Tb2CuB8O16 (P21/c): calculated and measured properties

Volume
- calculated, r²SCAN+U: 9.84 Å³/atom
- calculated, r2SCAN: 9.84 Å³/atom
- experiment: 9.87 Å³/atom (diffraction)